Simulation summary

trigonal WSiC2 in P3m1 by PET-MAD-S 1.6 (machine-learned potential) (remark: without LO-TO splitting) => highest-frequency Γ mode without LO–TO splitting 794 cm^-1
trigonal VWN2 in P-3m1 by SevenNet-0 (machine-learned potential) (remark: without LO-TO splitting) => highest-frequency Γ mode without LO–TO splitting 603 cm^-1
WC-type molybdenum monophosphide, -2.25% equibiaxial strain in (0001) by DFT (PBE) (remark: without LO-TO splitting) => highest-frequency Γ mode without LO–TO splitting 414 cm^-1 [measured: unstrained MoP (P-6m2): highest zone-centre phonon 409 cm⁻¹ (single crystal, Raman at room temperature)]
hexagonal AlBaSi in P-6m2, -1.5% (0001) biaxial strain, out-of-plane dimension fixed by DFT (PBEsol) (remark: without LO-TO splitting) => highest-frequency Γ mode without LO–TO splitting 444 cm^-1
chalcopyrite cadmium germanium diarsenide in I-42d, +0.75% equibiaxial strain in (001) by MACE-MPA-0 (machine-learned potential) (remark: without LO-TO splitting) => highest-frequency Γ mode without LO–TO splitting 230 cm^-1 [measured: CdGeAs2 (I-42d): highest zone-centre phonon 274 cm⁻¹ (at room temperature, by Raman scattering, on a slice of an ingot)]
hafnium triselenide, sheet by WC (remark: without LO-TO splitting) => highest-frequency Γ mode without LO–TO splitting 280 cm^-1
tetragonal yttrium orthotantalate in P-4m2 by MACE-MPA-0 (machine-learned potential) (remark: without LO-TO splitting) => highest-frequency Γ mode without LO–TO splitting 655 cm^-1 [measured: YTaO4 (C2/c): highest zone-centre phonon 825 cm⁻¹ (powder, Raman at room temperature)]
Ru4Sn3Si in R3 by PET-MAD-S 1.6 (machine-learned potential) (remark: without LO-TO splitting) => highest-frequency Γ mode without LO–TO splitting 349 cm^-1
trigonal MgCaLi2P2O8 in P-3 by SevenNet-0 (machine-learned potential) (remark: without LO-TO splitting) => highest-frequency Γ mode without LO–TO splitting 1072 cm^-1
tetragonal TiZr2HfSe8 in P-42m by WC (remark: without LO-TO splitting) => highest-frequency Γ mode without LO–TO splitting 261 cm^-1
tetragonal GaIn3Se4 in I422 by PET-OMAD-S (machine-learned potential) (remark: without LO-TO splitting) => highest-frequency Γ mode without LO–TO splitting 232 cm^-1
wurtzite indium monoarsenide, +0.5% equibiaxial strain in (11-20) by DFT-LDA (remark: without LO-TO splitting) => highest-frequency Γ mode without LO–TO splitting 219 cm^-1 [measured: InAs (P63mc): highest zone-centre phonon 217.2 cm⁻¹ (nanostructure, 78 K, Raman scattering)]
rhombohedral SnCd2GeO6 in R3 by MACE-MPA-0 (machine-learned potential) (remark: without LO-TO splitting) => highest-frequency Γ mode without LO–TO splitting 675 cm^-1
L12-ordered AuFe3 by WC (remark: without LO-TO splitting) => highest-frequency Γ mode without LO–TO splitting 278 cm^-1
orthorhombic RuTaO4 in Cmmm by DFT (PBE) (remark: without LO-TO splitting) => highest-frequency Γ mode without LO–TO splitting 699 cm^-1
tetragonal Mg2SSe in P-4m2, +3.6% (001) biaxial strain, out-of-plane dimension fixed by DFT (PBE) (remark: without LO-TO splitting) => highest-frequency Γ mode without LO–TO splitting 291 cm^-1
tetragonal CdKSb in P4/nmm, -3% (001) biaxial strain, out-of-plane dimension fixed by r2SCAN meta-GGA (remark: without LO-TO splitting) => highest-frequency Γ mode without LO–TO splitting 157 cm^-1
indium mononitride, shear strain of +0.75% between the [11-20] and [0001] directions by r2SCAN+D3(BJ) (remark: without LO-TO splitting) => highest-frequency Γ mode without LO–TO splitting 581 cm^-1 [measured: InN (F-43m): highest zone-centre phonon 457 cm⁻¹ (film, Raman scattering)]
rhombohedral ZnHgTe2 in R3m by rev-vdW-DF2 (remark: without LO-TO splitting) => highest-frequency Γ mode without LO–TO splitting 164 cm^-1
tetragonal HfZrPb2O6 in P4/mmm by SevenNet-l3i5 (machine-learned potential) (remark: without LO-TO splitting) => highest-frequency Γ mode without LO–TO splitting 721 cm^-1
Cu3Au-type Ni3Pt by EAM (force field) (remark: without LO-TO splitting) => highest-frequency Γ mode without LO–TO splitting 287 cm^-1
monoclinic Pt3CoGeSi3 in Pm by PET-OMat-S (machine-learned potential) (remark: without LO-TO splitting) => highest-frequency Γ mode without LO–TO splitting 397 cm^-1
orthorhombic ZnMgO2 in Pmmn, +2% (010) biaxial strain, out-of-plane dimension fixed by DFT (PBEsol) (remark: without LO-TO splitting) => highest-frequency Γ mode without LO–TO splitting 495 cm^-1
cubic Sc4ZnCdO8 in F-43m, lattice parameters set to CdZnIn4O8 values by DFT (PBEsol) (remark: without LO-TO splitting) => highest-frequency Γ mode without LO–TO splitting 582 cm^-1